Computed values

compound, symmetry, system, theory, remark, computed minimum vertical band gap [eV], experimental value
Li2SnF6 (lithium hexafluorostannate), P-31m, +0.5% uniaxial strain along [11-20], DFT (PBE), -, 5.097, -
InGaAl2N4, Cm, +1.6% biaxial strain in the (001) plane, HSE06@PBE, -, 2.847, -
Cd3SSeTe, P3m1, +3% biaxial strain in the (0001) plane, PBEsol0, -, 1.270, -
YScN2, P4/mmm, -, optB86b-vdW, doubtful: the gap is so narrow that the bands may be crossed or inverted, 0.041, -
cubic strontium titanium trioxide, -, -, HSE06 hybrid DFT, -, 3.611, smallest direct gap 3.85 eV (spectroscopic ellipsometry at room temperature)
CuAu-ordered GaAlAs2, P-4m2, -1% biaxial strain in the (001) plane, GW (G₀W₀@LDA), -, 1.351, -
AlInGa2Sb4, P-4m2, "-1.5% biaxial strain in the (100) plane, other dimensions held", DFT (PBE), doubtful: the gap is so narrow that the bands may be crossed or inverted, 0.048, -
ordered SnNCl0.5Br0.5, -, 2D form, HSE06 hybrid DFT, -, 1.838, -
ordered InAl0.5Ga0.5O3, R3, at 12 GPa, HSE06@PBE, -, 4.152, -
NaMgAs, P4/nmm, -, TASK, -, 3.037, -
ordered Hf0.25Zr0.75O2, C222, +0.75% biaxial strain in the (001) plane, r2SCAN meta-GGA, -, 4.606, -
Ga2SeS, -, sheet, DFT (PBEsol), -, 2.370, -
BiAsSTe2, -, 2D form, DFT (PBEsol), -, 1.051, -
BaBrI, F-43m, -, GW (G₀W₀@LDA), -, 5.942, BaBrI (Pnma): optical gap 5.3 eV (78 K)
Ba3ZrTi2O9, P4mm, +2.4% uniaxial strain along [100], AM05, -, 1.977, -
GaSe (gallium monoselenide), P-6m2, +2.4% uniaxial strain along [11-20], HSE06@PBE, -, 1.276, "unstrained GaSe (2H epsilon layered hexagonal, P-6m2): smallest direct gap 2.02 eV (300 K, optical absorption)"